compound & space group & system & observed & theory & elastic tensor component C$_{33}$ [GPa] & elastic tensor component C$_{44}$ [GPa] & Poisson's ratio from the Hill-averaged bulk and shear moduli & longitudinal sound velocity v$_{l}$ (polycrystalline) [km s⁻¹] & v$_{t}$ (polycrystal) [km s⁻¹] & θ$_{D}$ from elastic constants [K] \\
\hline
TlBaO$_{6}$I & P312, #149 & - & - & GGA-PBEsol & 82.62 & 30.28 & 0.335 & 4.290 & 2.138 & 280.1 \\
TiB$_{2}$ (titanium diboride) & P6/mmm, #191 & in the unit cell of CrB$_{2}$ & unstrained TiB2 (P6/mmm): C33 = 432 GPa (single crystal, dynamic resonance), C44 = 260 GPa (single crystal, dynamic resonance), Poisson's ratio = 0.11 (polycrystal), longitudinal speed of sound = 11.3 km/s (ceramic, elastic shock wave velocity), transverse speed of sound = 7300 m/s, or 7.3 km/s (ceramic, about 1% porous, ultrasonic), Debye temperature = 1024 K & GGA-PBEsol & 730.0 & 413.3 & 0.162 & 13.22 & 8.397 & 1412 \\